DFT results

1. orthorhombic Fe2CrO5 (space group Cmcm): DFT-r2SCAN θ_CW -740 K
2. monoclinic SnIrTe (space group P21/c), 193Ir Mössbauer resonance: DFT-r2SCAN nuclear quadrupole splitting of Ir 2.19 mm/s, V_zz at the Ir nucleus 14.1 ×10²¹ V/m², asymmetry parameter η of the Ir EFG tensor 0.22
3. rhombohedral Hf8Zr3 (space group R-3m): DFT-r2SCAN number of electrons outside the atoms per formula unit 0.02
4. A15 Nb3Sn (space group Pm-3n): MS2 heat of formation -0.26 eV atom⁻¹ [observed: NbSn0.3333 (alloy, Pm-3n): formation enthalpy -21.59 kJ/mol (298 K, Knudsen effusion mass spectrometry at high temperature)]
5. monoclinic Y3ONS2 (space group C2/m), S_N, growth conditions most conducive to defect formation: r2SCAN with HSE06 band edges (remark: further charges may be stable) defect formation energy E^f for a mid-gap Fermi level -0.11 eV
6. tetragonal Ni12IrGe3 (space group P4/mmm): r2SCAN with spin–orbit coupling MAE per unit volume -1.71 MJ/m³, E_MCA -0.32 meV per magnetic atom
7. triclinic KMnH2Cl8 (space group P-1): r2SCAN+U+rVV10 net magnetization 0.17 Bohr magnetons per atom
8. orthorhombic Ag5Au (space group Cmmm), 197Au Mössbauer resonance: DFT-r2SCAN nuclear quadrupole splitting of Au -0.04 mm/s
9. cubic Rb4NaMg3F12 (space group Im-3m): DFT-r2SCAN spin-wave stiffness constant D 431 meV Å², exchange stiffness constant A_ex 0.61 pJ/m
10. orthorhombic Sr6AsP2 (space group Pnnm): r2SCAN+rVV10 number of electrons in occupied 4s states per As atom 1.8, arsenic 4s band centre (filled states only, valence band top at zero) -10.31 eV, number of electrons in occupied 4p states per As atom 5.0, arsenic 4p band centre (filled states only, valence band top at zero) -2.19 eV, number of electrons in occupied 3p states per P atom 5.0, phosphorus 3p band centre (filled states only, valence band top at zero) -2.26 eV
11. orthorhombic Ca6Co(CN2)2N3 (space group P21212), T = 300 K: DFT-r2SCAN lattice thermal conductivity (k_L) 3.3 W/m-K, isotopically pure lattice thermal conductivity 3.3 W/m-K, lattice thermal conductivity of a polycrystal with 100 nm grains 2.8 W/m-K, lattice contribution to the thermal diffusivity 1.5 mm²/s, anharmonic linewidth/frequency (heat-capacity-weighted, %) 1.9
12. orthorhombic GeNF (space group Cmc21): r2SCAN+rVV10 and r2SCAN effective mass of the hole polaron 5.1 mₑ
13. monoclinic Co4Au2Si7 (space group C2/m): DFT-r2SCAN V_zz at the Au nucleus -31.7 ×10²¹ V/m², asymmetry parameter η of the Au EFG tensor 0.90, Au quadrupolar coupling constant C_Q (absolute value) 419 MHz, highest-frequency Au NQR line 236 MHz
14. a-Al0.8Ge0.2O1.6/Ge: DFT-r2SCAN (remark: a learned potential made the glass; this method failed its lab check) density ρ of the insulating film 3.375 g/cc, ε_∞ of the gate dielectric 2.780
15. cubic antiperovskite PdCu3N, mobile holes (h⁺): HSE06 with spin–orbit coupling Seebeck coefficient S at T = 900 K and doping concentration 1e+18 cm⁻³ -18 uV/K, Seebeck coefficient S at T = 900 K and doping concentration 1e+19 cm⁻³ -15 uV/K, Seebeck coefficient S at T = 900 K and doping concentration 1e+20 cm⁻³ 10 uV/K, Seebeck coefficient S at T = 900 K and doping concentration 1e+21 cm⁻³ 49 uV/K
16. cassiterite (SnO2), Sn_i: r2SCAN with HSE06 band edges (remark: further charges may be stable) trap level E_t − E_v (1+/0) 2.81 eV